- rock salt AgCl (space group Fm$\bar{3}$m): r2SCAN0 theoretical least direct gap 5.60 eV; vs experiment: smallest direct gap = 5.1 eV (roughly, at an unstated temperature, from the absorption edge)
- CuRb$_{2}$Cl$_{4}$ (space group Cmce): optB86b-vdW theoretical least direct gap 0.34 eV
- B1 SrSe, at the r2SCAN+rVV10 geometry: QSGW with the vertex theoretical least direct gap 4.79 eV; vs experiment: smallest direct gap = 4.47 eV (NaCl structure, 2 K, at X)
- half-Heusler ZrCoSb (space group F-43m): r2SCAN0 theoretical least direct gap 3.41 eV
- layered LiCoO2 (space group R-3m): HSEsol theoretical least direct gap 4.29 eV
- In$_{3}$Ru (space group P4$_{2}$/mnm), r2SCAN-optimized structure: an optimally tuned hybrid with spin-orbit coupling theoretical least direct gap 0.80 eV
- Ba$_{3}$GeS$_{5}$ (space group Pnma): HSEsol theoretical least direct gap 3.27 eV; vs experiment: band gap = 3.0 eV (orthorhombic, single crystal)
- tetragonal Na$_{3}$SbS$_{4}$ (space group P$\bar{4}$2$_{1}$c): r2SCAN, corrected for spin-orbit coupling theoretical least direct gap 2.42 eV
- tellurantimony (Sb$_{2}$Te$_{3}$), at the r2SCAN+rVV10 geometry: B3LYP (remark: it relaxed far from the starting structure) theoretical least direct gap 0.80 eV
- B4 ZnO: BLYP theoretical least direct gap 0.82 eV; vs experiment: band gap = 3.2 eV (bulk)
- Tl$_{3}$AsSe$_{3}$ (space group R3m), at the r2SCAN+rVV10 geometry: G0W0@HSE06 theoretical least direct gap 1.43 eV; vs experiment: band gap = 1.3 eV
- MgCs$_{2}$Ge$_{3}$Se$_{8}$ (space group P2$_{1}$2$_{1}$2$_{1}$), at the r2SCAN+rVV10 geometry: G0W0@r2SCAN, plus r2SCAN's shift by spin-orbit coupling theoretical least direct gap 3.06 eV; vs experiment: band gap = 2.04 eV (orthorhombic)
- NdPO$_{4}$ (space group P2$_{1}$/c): HSE06 (remark: 4f levels left out) theoretical least direct gap 7.55 eV
- Fe2GeO4 (space group Fd-3m), on the r2SCAN+U structure: G0W0@r2SCAN+U theoretical least direct gap 2.00 eV; vs experiment: optical gap = 2.3 eV (spinel, single crystal, approximate, optical absorption edge)
- K3Ta2AsSe11 (space group Cc): r2SCAN-L theoretical least direct gap 1.39 eV
- Tl3PS4 (space group Pnma): HSE06+D3 theoretical least direct gap 2.54 eV; vs experiment: band gap = 2.0 eV (from S K emission and absorption edges, error 0.2 eV, X-ray emission and absorption)